Task: estimate the r2SCAN+rVV10 result for K2CdGeS4 (I-42m).
Answer: volume 23.9 Å³/atom

Task: estimate the r2SCAN result for HoMn2Si2 (I4/mmm).
Answer: volume 15.6 Å³/atom
When it is measured, the volume is 15.93 Å³/atom (diffraction).

Task: estimate the r2SCAN result for BaAl4 (I4/mmm).
Answer: volume 23.6 Å³/atom

Task: estimate the HSE06 result for TlFeF6 (R-3).
Answer: volume 15.3 Å³/atom

Task: estimate the r2SCAN+rVV10 result for bixbyite-type Tl2O3.
Answer: volume 14.7 Å³/atom
Experimentally, it has a volume of 14.62 Å³/atom (diffraction).

Q: What does HSE06 give for La3WO7 (Cmcm)?
A: The volume is 14.7 Å³/atom.

Q: What does HSE06 give for HfTiO4 (P21212)?
A: The volume is 11.2 Å³/atom.

Task: estimate the HSEsol result for chalcopyrite CdSiAs2 (I-42d).
Answer: volume 23.3 Å³/atom

Q: What does HSEsol give for Ga2SiTe (I-42d)?
A: The volume is 25.3 Å³/atom.

Q: What does r2SCAN give for KLuZnTe3 (Cmcm)?
A: The volume is 32.7 Å³/atom.

Task: estimate the r2SCAN+rVV10 result for ZnAlSbTe (Pmn21).
Answer: volume 28.6 Å³/atom

Q: What does r2SCAN give for LiMgIn (Cmcm)?
A: The volume is 20.7 Å³/atom.